First-principles data

Sr2AlNbO6 (Fm-3m) was studied in r2SCAN, where its mean electronic dielectric constant ε<sub>∞</sub> equals 4.237, its long-wavelength index of refraction (isotropic average) equals 2.058 and its birefringence Δn (n<sub>e</sub> − n<sub>o</sub>) equals 0.000. Zn<sub>6</sub>SeTe<sub>5</sub> (R3) was studied in PBEsol (remark: doubtful), where its mean electronic dielectric constant ε<sub>∞</sub> equals 8.617 and its long-wavelength index of refraction (isotropic average) equals 2.935. scandium indium fluoride (Sc<sub>2</sub>InF<sub>7</sub>) (Cmmm) was studied in SG4, where its mean electronic dielectric constant ε<sub>∞</sub> equals 2.984 and its long-wavelength index of refraction (isotropic average) equals 1.727. Within PBEsol, yttrium scandium indium nitride (Y<sub>3</sub>Sc<sub>2</sub>In<sub>2</sub>N<sub>7</sub>) (R-3m) (remark: doubtful) is found to have a mean electronic dielectric constant ε<sub>∞</sub> of 9.951, a mean phonon thermal conductivity κ<sub>ph</sub> at a temperature of 300 K of 8.101 W/(m·K), a κ<sub>L</sub> (⊥ c, 300 K) of 9.088 W/(m·K), a c-axis phonon thermal conductivity κ<sub>ph</sub> at T = 300 K of 6.128 W/(m·K), an average lattice thermal conductivity of the isotopically pure crystal at 300 K of 8.105 W/(m·K) and a long-wavelength index of refraction (isotropic average) of 3.155. RbLiI2 (Immm) was studied in r²SCAN+D3(BJ)-ATM, where its mean electronic dielectric constant ε<sub>∞</sub> equals 2.908 and its long-wavelength index of refraction (isotropic average) equals 1.705. Within r²SCAN+D3(BJ), CaFe2O4-type SrIn<sub>2</sub>O<sub>4</sub> (-2% biaxial strain in the (010) plane) is found to have a mean electronic dielectric constant ε<sub>∞</sub> of 4.173 and a long-wavelength index of refraction (isotropic average) of 2.043. Within PBEsol, trigonal AgC2N3 (P3121) (+1% uniaxial strain along [1-100]) is found to have a mean electronic dielectric constant ε<sub>∞</sub> of 3.997 and a long-wavelength index of refraction (isotropic average) of 1.999. lithium calcium magnesium chloride (Li<sub>2</sub>CaMgCl<sub>6</sub>) (R3) was studied in r2SCAN, where its mean electronic dielectric constant ε<sub>∞</sub> equals 2.785, its long-wavelength index of refraction (isotropic average) equals 1.669 and its birefringence Δn (n<sub>e</sub> − n<sub>o</sub>) equals 0.000. Within PBEsol, Rb<sub>3</sub>NbSe<sub>3</sub>Te (R3m) is found to have a mean electronic dielectric constant ε<sub>∞</sub> of 4.739, a long-wavelength index of refraction (isotropic average) of 2.177 and a birefringence Δn (n<sub>e</sub> − n<sub>o</sub>) of -0.026. K<sub>3</sub>La<sub>3</sub>S<sub>3</sub>TeSe<sub>2</sub> (Cm) was studied in PBEsol, where its mean electronic dielectric constant ε<sub>∞</sub> equals 5.381 and its long-wavelength index of refraction (isotropic average) equals 2.320. Rb2Pb2S3 (C2/m) was studied in r2SCAN, where its mean electronic dielectric constant ε<sub>∞</sub> equals 5.711 and its long-wavelength index of refraction (isotropic average) equals 2.390. Within r2SCAN, SnPbHgO2Cl2 (Cm) is found to have a mean electronic dielectric constant ε<sub>∞</sub> of 4.914 and a long-wavelength index of refraction (isotropic average) of 2.217. beryllium cadmium telluride (BeCd<sub>2</sub>Te<sub>3</sub>) (Cc) was studied in PBEsol, where its mean electronic dielectric constant ε<sub>∞</sub> equals 8.549 and its long-wavelength index of refraction (isotropic average) equals 2.924. Within PBEsol, Ga4SeS3Te2 (Cm) is found to have a mean electronic dielectric constant ε<sub>∞</sub> of 6.988 and a long-wavelength index of refraction (isotropic average) of 2.643. BaHOAt (C2/m) was studied in PBEsol, where its mean electronic dielectric constant ε<sub>∞</sub> equals 3.752 and its long-wavelength index of refraction (isotropic average) equals 1.937. Within PBEsol, half-Heusler TiIrAs (F-43m) (remark: doubtful) is found to have a mean electronic dielectric constant ε<sub>∞</sub> of 18.93 and a long-wavelength index of refraction (isotropic average) of 4.351. Within r2SCAN, Mg2CdSe3 (Cc) is found to have a mean electronic dielectric constant ε<sub>∞</sub> of 4.829 and a long-wavelength index of refraction (isotropic average) of 2.197. Within PBEsol, MgCdZn3Te5 (R3m) (remark: doubtful) is found to have a mean electronic dielectric constant ε<sub>∞</sub> of 8.284, a mean phonon thermal conductivity κ<sub>ph</sub> at a temperature of 300 K of 4.854 W/(m·K), a κ<sub>L</sub> (⊥ c, 300 K) of 5.670 W/(m·K), a c-axis phonon thermal conductivity κ<sub>ph</sub> at T = 300 K of 3.221 W/(m·K), an average lattice thermal conductivity of the isotopically pure crystal at 300 K of 4.975 W/(m·K) and a long-wavelength index of refraction (isotropic average) of 2.878. lithium niobium oxide (Li<sub>3</sub>NbO<sub>4</sub>) (I4/mmm) (-1.5% biaxial strain in the (110) plane) was studied in PBEsol (remark: doubtful), where its mean electronic dielectric constant ε<sub>∞</sub> equals 4.965 and its long-wavelength index of refraction (isotropic average) equals 2.228. Within AK13, cesium iridium selenide (CsIrSe<sub>2</sub>) (P-3m1) (on the lattice of CsIrS2) is found to have a mean electronic dielectric constant ε<sub>∞</sub> of 8.459 and a long-wavelength index of refraction (isotropic average) of 2.908. Within r2SCAN, Ca<sub>3</sub>Al<sub>2</sub>GaSi<sub>2</sub>NbO<sub>14</sub> (C2) is found to have a mean electronic dielectric constant ε<sub>∞</sub> of 3.222 and a long-wavelength index of refraction (isotropic average) of 1.795. Within PBEsol, SnO2 (I-4) is found to have a mean electronic dielectric constant ε<sub>∞</sub> of 2.851, a long-wavelength index of refraction (isotropic average) of 1.688 and a birefringence Δn (n<sub>e</sub> − n<sub>o</sub>) of -0.005. In the lab, SnO2 (P42/mnm) shows an electronic permittivity of 4.05 (average over crystal directions). In the lab, SnO2 (cassiterite, P42/mnm) shows a size of the birefringence of 0.096 (at 589 nm, mean value, natural mineral). In the lab, SnO2 (rutile, P42/mnm) shows a refractive index of 1.9968 (tetragonal). thallium rhodium fluoride (TlRhF<sub>6</sub>) (R-3) was studied in PBEsol (remark: doubtful), where its mean electronic dielectric constant ε<sub>∞</sub> equals 7.293 and its long-wavelength index of refraction (isotropic average) equals 2.700. Within PBEsol, strontium copper silver telluride (Sr<sub>2</sub>Cu<sub>3</sub>AgTe<sub>4</sub>) (C222) (remark: doubtful) is found to have a mean electronic dielectric constant ε<sub>∞</sub> of 13.13 and a long-wavelength index of refraction (isotropic average) of 3.624. Within PBEsol, AgBSSe (I2<sub>1</sub>2<sub>1</sub>2<sub>1</sub>) is found to have a mean electronic dielectric constant ε<sub>∞</sub> of 8.920 and a long-wavelength index of refraction (isotropic average) of 2.987. Within PBEsol, AgCd2AlS4 (I-42m) (remark: doubtful) is found to have a mean electronic dielectric constant ε<sub>∞</sub> of 6.223 and a long-wavelength index of refraction (isotropic average) of 2.494. CsBrF<sub>2</sub> (Pnnm) (at 8 GPa) was studied in r²SCAN+D4, where its mean electronic dielectric constant ε<sub>∞</sub> equals 2.923 and its long-wavelength index of refraction (isotropic average) equals 1.710. Within r²SCAN+D4, K6Au2IBr3 (C2) is found to have a mean electronic dielectric constant ε<sub>∞</sub> of 2.911 and a long-wavelength index of refraction (isotropic average) of 1.706. Within r2SCAN, ordered Na<sub>0.5</sub>Li<sub>1.5</sub>BeS<sub>2</sub> (Cm) is found to have a mean electronic dielectric constant ε<sub>∞</sub> of 4.136 and a long-wavelength index of refraction (isotropic average) of 2.034. Within r²SCAN+D3(BJ)-ATM, cesium rubidium bismuth fluoride (CsRb<sub>2</sub>BiF<sub>6</sub>) (R3) is found to have a mean electronic dielectric constant ε<sub>∞</sub> of 2.222, a long-wavelength index of refraction (isotropic average) of 1.490 and a birefringence Δn (n<sub>e</sub> − n<sub>o</sub>) of -0.014. Na4BaSr3As4 (P-43m) was studied in PBEsol (remark: doubtful), where its mean electronic dielectric constant ε<sub>∞</sub> equals 6.688 and its long-wavelength index of refraction (isotropic average) equals 2.586. AuS2I (C2221) was studied in r²SCAN+D4 (remark: doubtful), where its mean electronic dielectric constant ε<sub>∞</sub> equals 8.764 and its long-wavelength index of refraction (isotropic average) equals 2.960.